Calculated properties

DFT (PBEsol) gives Mg4Zn4S5Se3 (R3m) an average electron effective mass of 0.18 m_0.

HSE06 hybrid DFT gives hexagonal close-packed Ni (remark: doubtful: the cell isn't fully relaxed) a V/N of 10.9 Å³/atom. In experiments on Ni (Fm-3m), the volume is 10.94 Å³/atom (diffraction).